Computed values

Crystal; Space group; Functional; Remark; Result; measured
K2TlBrF4; P4/mmm; DFT (r2SCAN); -; enthalpy of formation -2.28 eV atom⁻¹; -
rhombohedral Co3Ga2Nb2; R3m; DFT (r2SCAN); -; enthalpy of formation -0.29 eV atom⁻¹; -
ThCr2Si2-type As2Rh2Sr; -; DFT-PBE; -; V/N 20.2 Å³/atom; -
RaThBr6; C2/c; r²SCAN+rVV10; -; "ρ_calc 5.21 g/cm3; energy above the convex hull of competing phases 49 meV/atom; cohesive energy per atom 4.24 eV atom⁻¹"; -
tetragonal AlFe3GaMo; P4/nmm; DFT (r2SCAN); the magnetic order is undecided; magnetic moment 0.00 μB/atom; -
orthorhombic HgTe2Tl2; Pbam; r²SCAN+rVV10; -; "shear modulus of elasticity 5 GPa; E-modulus 14 GPa"; -
hexagonal CaSnZn; P6_3/mmc; DFT (r2SCAN); -; "ρ_calc 4.95 g/cm3; energy above the convex hull of competing phases 24 meV/atom; cohesive energy per atom 2.84 eV atom⁻¹; electronic density of states at the Fermi level N(E_F) 0.09 per eV per atom"; -
orthorhombic CaMoO7W; Pma2; DFT (r2SCAN); -; "shear modulus of elasticity 29 GPa; E-modulus 73 GPa"; -
spinel Cr2Se4Zn; -; DFT (r2SCAN); -; "highest magnetic moment on any atom 2.92 μ_B; magnetization 0.48 T"; ordered moment 3.04 μB (for Cr, at 1.5 K, by neutron diffraction, on a powder), saturation moment per atom 0.8571 μB (spinel, 2 K, magnetisation)
tetragonal AuGaSn; P4/nmm; DFT (r2SCAN); -; V/N 22.0 Å³/atom; -
monoclinic Br6GdNa3; P2_1/c; r²SCAN+rVV10; -; "ρ_calc 4.05 g/cm3; energy above the convex hull of competing phases 19 meV/atom; cohesive energy per atom 3.57 eV atom⁻¹"; -
monoclinic As2CaCu2Na2; Pm; DFT (r2SCAN); -; magnetic moment 0.00 μB/atom; -